Simulation summary

M06-HF predicts that an I dopant on a Br site (1-fold site) in NbOBr3 (space group P-42_1m, No. 113) (site fraction 1/24) has a calculated largest gap near EF of 8.369 eV and a calculated HOMO-LUMO energy gap ΔEHL of 8.369 eV. PBEsol gives a neutral H interstitial in Ga2SSe2 (space group Cm) (30-atom cell) a calculated largest gap near EF of 0.488 eV and a calculated HOMO-LUMO energy gap ΔEHL of 0.000 eV. Measurements on Zn3Ta2O8 (C2/c) find a band gap of 4.5 eV (powder, UV-Vis diffuse reflectance). r2SCAN gives Zn3Ta2O8 (space group C2/c, No. 15) a calculated largest gap near EF of 4.261 eV and a calculated HOMO-LUMO energy gap ΔEHL of 4.261 eV. As measured, undoped CaF2 (fluorite, Fm-3m) has a band gap of 12.0 eV. mBJ gives a Ti dopant on a Ca site in CaF2 (space group Pnma, No. 62) (site fraction 1/8) a calculated largest gap near EF of 5.369 eV and a calculated HOMO-LUMO energy gap ΔEHL of 3.985 eV. PBE0 predicts that KNaEuNbO5 (space group P4/nmm, No. 129) (remark: doubtful) has a calculated largest gap near EF of 4.384 eV. HSE06 gives Ga2Al5Sb7 (space group R3m, No. 160) a calculated largest gap near EF of 1.302 eV and a calculated HOMO-LUMO energy gap ΔEHL of 1.302 eV. HSE06 gives a Cl dopant on an O site (4-fold site) in Na4MoN2O2 (space group P-1, No. 2) (site fraction 1/8) a calculated largest gap near EF of 1.595 eV, a calculated HOMO-LUMO energy gap ΔEHL of 1.595 eV and a net spin magnetic moment per cell of 1 μB. HSE06 gives Ge substituting for As in Ca3AsClBr2 (space group P4/mmm) (1 in 4) (remark: doubtful) a calculated largest gap near EF of 1.311 eV and a calculated HOMO-LUMO energy gap ΔEHL of 0.417 eV. r²SCAN+rVV10 predicts that neutral Al on the Sb site (site 1 of 3) in In2Al3Sb5 (space group I-4m2, No. 119) (cell size N_atoms = 30) has a calculated largest gap near EF of 0.999 eV and a calculated HOMO-LUMO energy gap ΔEHL of 0.000 eV. When Mg2GeO4 (spinel, Fd-3m) is measured, the optical gap is 5.1 eV (film, spectroscopic ellipsometry). r2SCAN predicts that a Fe dopant on a Mg site in Mg2GeO4 (space group Fd-3m, No. 227) (site fraction 1/16) (remark: doubtful) has a calculated largest gap near EF of 1.288 eV. B3LYP+SOC gives a neutral S vacancy in Hg2SSe (space group I-42d) (32-atom cell) a calculated largest gap near EF of 1.071 eV and a calculated HOMO-LUMO energy gap ΔEHL of 1.071 eV. DD-RSH-CAM gives InNbO4 (space group P2/c) a calculated largest gap near EF of 5.921 eV and a calculated HOMO-LUMO energy gap ΔEHL of 5.921 eV. Measurements on undoped MgCu2SiS4 (orthorhombic, Pmn21) find a band gap of 3.2 eV. DD-r²SCANH gives a Ga dopant on a Mg site in wurtz-stannite MgCu2SiS4 (site fraction 1/4) (remark: doubtful) a calculated largest gap near EF of 1.148 eV. rev-vdW-DF2 gives a Rh dopant on an Al site in sodalite-type Ca4Al6O13 (site fraction 1/12) a calculated largest gap near EF of 1.624 eV and a calculated HOMO-LUMO energy gap ΔEHL of 0.338 eV. In the lab, undoped B3Si (Imma) shows a band gap of 2.0 eV (diffuse reflectance). r2SCAN gives a neutral vacant Si site (site 2 of 2) in beta-B3Si (cell size N_atoms = 32) a calculated largest gap near EF of 0.675 eV and a calculated HOMO-LUMO energy gap ΔEHL of 0.675 eV. HSE06 predicts that Zn8SSe7 (space group P3m1, No. 156) has a calculated largest gap near EF of 2.411 eV and a calculated HOMO-LUMO energy gap ΔEHL of 2.411 eV. HSE06 predicts that CsRbLi4Sb2 (space group Pmm2) has a calculated largest gap near EF of 1.361 eV and a calculated HOMO-LUMO energy gap ΔEHL of 1.361 eV. LAK predicts that a Sb dopant on a Se site (next to 6 Pb) in Pb3Sn2S3Se2 (space group Cm, No. 8) (site fraction 1/6) (remark: doubtful: the cells may differ in a second way, such as a distortion that only some of them made, so their differences needn't come from the stated change) has a calculated largest gap near EF of 0.561 eV and a calculated HOMO-LUMO energy gap ΔEHL of 0.000 eV. HSE06 gives Ni substituting for Fe in FeSO4F (space group C2/c) (1 in 4) (remark: not the ground state; doubtful: the cell isn't fully relaxed) a calculated largest gap near EF of 1.842 eV, a calculated HOMO-LUMO energy gap ΔEHL of 1.842 eV, a net spin magnetic moment per cell of 16 μB and a maximum site-projected spin moment of 4.244 μB. r²SCAN-L predicts that a neutral vacant N site (site 3 of 4) in In3AlN4 (space group Pc, No. 7) (cell size N_atoms = 32) has a calculated largest gap near EF of 1.566 eV and a calculated HOMO-LUMO energy gap ΔEHL of 0.000 eV. rev-vdW-DF2 gives Mg2C3 (space group C2/m, No. 12) a calculated largest gap near EF of 1.758 eV and a calculated HOMO-LUMO energy gap ΔEHL of 1.758 eV. In the lab, undoped MoTe2 (2H, P63/mmc) shows a band gap of 0.88 eV (300 K, infrared measurement at ambient conditions). SCAN+rVV10 gives Ti substituting for Mo in 2H-MoTe2 (space group P63/mmc) (1 in 8) a calculated largest gap near EF of 0.594 eV and a calculated HOMO-LUMO energy gap ΔEHL of 0.085 eV. HISS gives the neutral H interstitial in vacancy-ordered double perovskite Rb2HfCl6 (space group Fm-3m, No. 225) (cell size N_atoms = 36) a calculated largest gap near EF of 4.883 eV, a net spin magnetic moment per cell of 1 μB and a maximum site-projected spin moment of 0.245 μB. r²SCAN0 predicts that Cd3HgS4 (space group P-4m2) has a calculated largest gap near EF of 2.509 eV and a calculated HOMO-LUMO energy gap ΔEHL of 2.509 eV. HSE06 gives a neutral vacant Cd site (site 1 of 6) in Cd6S5Te (space group Cm, No. 8) (cell size N_atoms = 36) a calculated largest gap near EF of 1.653 eV and a calculated HOMO-LUMO energy gap ΔEHL of 0.000 eV. r²SCAN0 gives a neutral In vacancy in In2Al5Sb7 (space group I-4m2) (28-atom cell) (remark: doubtful: the moment doesn't fit the electron count, so bands are partly filled on this k-mesh) a calculated largest gap near EF of 0.974 eV, a calculated HOMO-LUMO energy gap ΔEHL of 0.000 eV, a net spin magnetic moment per cell of 0.750 μB and a maximum site-projected spin moment of 0.079 μB. r²SCAN+rVV10 gives a P dopant on a S site (site 2 of 3) in Pb7S3Se4 (space group Cm, No. 8) (site fraction 1/9) a calculated largest gap near EF of 0.408 eV and a calculated HOMO-LUMO energy gap ΔEHL of 0.000 eV. revM06 gives neutral Te on the Zn site (site 3 of 3) in CdZn3S2Te2 (space group Pm, No. 6) (cell size N_atoms = 32) a calculated largest gap near EF of 2.465 eV and a calculated HOMO-LUMO energy gap ΔEHL of 2.465 eV. In the lab, undoped ZnSiAs2 (chalcopyrite, I-42d) shows a band gap of 1.7 eV (298 K). TASK predicts that In substituting for Zn in chalcopyrite ZnSiAs2 (space group I-42d) (1 in 8) has a calculated largest gap near EF of 1.845 eV and a calculated HOMO-LUMO energy gap ΔEHL of 0.000 eV. r2SCAN gives WMo3S4Se4 (space group Imm2, No. 44) a calculated largest gap near EF of 1.057 eV and a calculated HOMO-LUMO energy gap ΔEHL of 1.057 eV. In experiments on undoped BeSe (F-43m), the band gap is 4.2 eV. DD-r²SCANH predicts that an As dopant on a Se site in BeSe (space group P-3m1, No. 164) (site fraction 1/18) has a calculated largest gap near EF of 3.655 eV and a calculated HOMO-LUMO energy gap ΔEHL of 0.000 eV. Experiment gives undoped LaAlO3 (R-3c) a band gap of 5.6 eV (single crystal, optical measurement). HSE06 predicts that a vanadium dopant on a La site in rhombohedral perovskite LaAlO3 (site fraction 1/8) (remark: doubtful) has a calculated largest gap near EF of 4.231 eV.